First-principles data

InGa2PSb2 [Cm] by PET-OMAD-S (machine-learned potential) -> enthalpy of formation -0.1 eV atom⁻¹
NbScB3 [Cmcm] by r²SCAN+D3(BJ) (remark: doubtful: it includes the strain energy of another functional's geometry) -> enthalpy of formation -0.9 eV atom⁻¹
Ta3LaO9 [Pnma] by DFT-r2SCAN -> length of lattice vector a 6.589 angstrom, lattice constant b 7.685 angstrom, lattice parameter c 12.53 angstrom; vs measured: a = 6.543, b = 7.649, c = 12.583 Å (diffraction, on the paper's own axes)
lanthanum diselenide(1 0 0) surface [Immm], 8.6 Å film by DFT-PBEsol -> CBM depth below vacuum 4.2 eV
Pt2Al [Pnma] by DFT-HSE06 -> enthalpy of formation -1.0 eV atom⁻¹; vs measured: Pt2Al (Pmma): formation enthalpy -264 kJ/mol (quoted from the de Boer 1988 and Pretorius 1991 compilations)
ordered Mg0.5Zn0.5O [Pmc21], neutral hydrogen interstitial defect (H_i), 32-atom cell by DFT-r2SCAN -> computed widest DOS gap near the Fermi level EF 1.875 eV, computed energy separation between the highest filled and lowest empty states 0.000 eV; vs measured: Mg0.5Zn0.5O (alloy, P63mc): band gap 4.5 eV (film)
MoNb2Ti3Si2 [C2] by PET-MAD-S 1.6 (machine-learned potential) -> enthalpy of formation -0.5 eV atom⁻¹
Ta2MgS4 [Imm2], nitrogen at the sulfur position (N_S) (4-fold site), 1 in 20 by r²SCAN+SOC (remark: doubtful: it includes the strain energy of another functional's geometry) -> energy of substitution 0.8 eV